First-principles data

CaAl₂TiO₆ (No. 146) | PBEsol | E_f: -3.1 eV atom⁻¹
InGa5Al2P8 (R3m) | PBEsol (remark: doubtful) | static εr: 12
BN (No. 216), +0.8% (110) biaxial strain | r2SCAN | mean atomic volume: 6 Å3/atom [experiment: unstrained BN (F-43m): volume 5.91 Å³/atom (diffraction)]
Cs₂KCoH₆ (No. 225) | PBEsol (remark: without LO-TO splitting) | ω_max(Γ): 1746 cm⁻¹